Crystal & Symmetry & Case & Method & Remark & Result & measured \\
\hline
WTiSi2 & Imm2 & - & DFT-PBEsol & - & lowest optical phonon at the zone centre (negative if imaginary) 94.77 cm⁻¹ & - \\
magnesium aluminate spinel & Fd-3m & ε_[110] = +2%, uniaxial & DFT-PBEsol & - & volume 9.6 Å³/atom & unstrained MgAl2O4 (Fd-3m): volume = 9.45 Å³/atom (diffraction) \\
MoFe4 & Fmmm & - & DFT-PBEsol & doubtful: it relaxed to a cell whose proportions differ from the given one's by over 8% & density of states within about 0.4 eV of the Fermi level 0.852 states/eV per atom; spin polarisation near the Fermi level 13.83 %; largest spin moment on one atom 2.430 μB & - \\
Zn3CdO2Se2 & C2 & - & r2SCAN+D3(BJ)-ATM & doubtful & mean electronic relative permittivity 6.385; long-wavelength refractive index (mean over directions) 2.527 & - \\
Sc3Al2N5 & Immm & - & DFT (LDA) & - & volume 9.8 Å³/atom & - \\
Pb3HgSn2S6 & C2/m & - & DFT-HSE06 & - & calculated smallest direct gap 0.764 eV & - \\
Ba2SCl2 & P-3m1 & - & r2SCAN+D3(BJ) & - & volume 32.3 Å³/atom & - \\
SrHOI & P63mc & - & r2SCAN+D4 & - & static dielectric constant 6.7 & - \\
Ta2ZrN3 & P63/mmc & - & DFT-PBEsol & - & resistivity at 300 K 22.2 μΩ cm & - \\
indium niobate & F-43m & - & DFT-PBEsol & - & volume 29.3 Å³/atom & InNbO4 (P2/c): volume = 11.96 Å³/atom (diffraction) \\
Ca2CdZnSe4 & Amm2 & - & PET-MAD-S 1.6 (machine-learned potential) & - & lowest optical phonon at the zone centre (negative if imaginary) 37.13 cm⁻¹ & - \\
Bi2OSe2 & Cmc21 & using the Bi2OS2 cell parameters & DFT-HSE06 & - & calculated band gap 1.55 eV & - \\